DFT results

DFT (r2SCAN) run on Sr3P2 (I-42d) finished: lattice thermal conductivity along the most conductive direction at room temperature (BTE, r2SCAN) = 1.21 W/(m K)
AMSET without the carriers' screening of phonons (r2SCAN's bands fitted to HSE06's, with spin-orbit coupling) run on Ga2Bi4S9 (P-3c1, trigonal) finished: p-type carrier mobility at 600 K computed with AMSET = 12 cm² V⁻¹ s⁻¹, AMSET-calculated p-type power factor maximized over carrier concentration at 600 K = 3.5 μW/(cm K²), thermoelectric power from AMSET for 10¹⁹ holes/cm³ at 600 K = 325 μV/K, dimensionless figure of merit at 600 K, optimized over hole concentration, for an assumed phonon thermal conductivity = 0.19, AMSET hole mobility along the second-best axis at 600 K = 10 cm² V⁻¹ s⁻¹, inverse hole lifetime due to polar phonons in the impurity-free crystal at 600 K = 191.1 per ps
DFT (r2SCAN) run on WC-type ZrTe finished: root-mean-square band velocity at EF = 2.81 10⁵ m/s, intraband plasma frequency for a-axis polarisation = 0.95 eV, plasma frequency ωp along b = 0.95 eV, Drude plasma frequency for E ∥ c = 1.19 eV
r2SCAN+rVV10 run on SnZnSb2 (110) (I-42d, tetragonal) finished: surface energy per unit area = 0.66 J m⁻²
DFT (r2SCAN) run on Nb5N6 (11-21) (P63/mcm, hexagonal) finished: surface energy per unit area = 2.27 J m⁻²
r2SCAN+rVV10 run on CoMn (Pm-3m, cubic) finished: bulk modulus B = 214 GPa
an index that was given by hand run on Ga2SiTe (I-42d, tetragonal), gap: HSE06, wavelength: 248, period: 100, width: 30, height: 150 (remark: with an index that was given by hand) finished: polarization extinction ratio (PER) of the wire grid at 248 nm = 29.1 dB, optical transmission through the wire-grid polarizer (WGP) at 248 nm = 53 %, film refractive index at 248 nm = 1.81, k_film(248 nm) = 3.04
HSE06 with spin-orbit coupling, on the junction's k-mesh run on AlInCu2Se4 (I-4, tetragonal) finished: calculated energy gap Eg of the crystal forming the junction (spin-orbit interaction included) = 1.39 eV
r2SCAN+rVV10 run on rock-salt PbPo finished: mean atomic volume = 36.2 Å³/atom; vs measured: volume = 35.77 Å³/atom (diffraction)
Boltzmann equation in r2SCAN+U run on α-V2Cu3O8 (P-1, triclinic) finished: off-diagonal share of the phonon thermal conductivity at room temperature (Hubbard-corrected r2SCAN) = 15.01 %, mean phonon Γ/ω (r2SCAN+U, 300 K) = 3.9 %
DFT (r2SCAN) run on X2-Sc2SiO5 (C2/c, monoclinic) finished: mean atomic volume = 11.7 Å³/atom
hybrid DFT (HSE06) run on scheelite WCaO4 finished: calculated band gap = 5.71 eV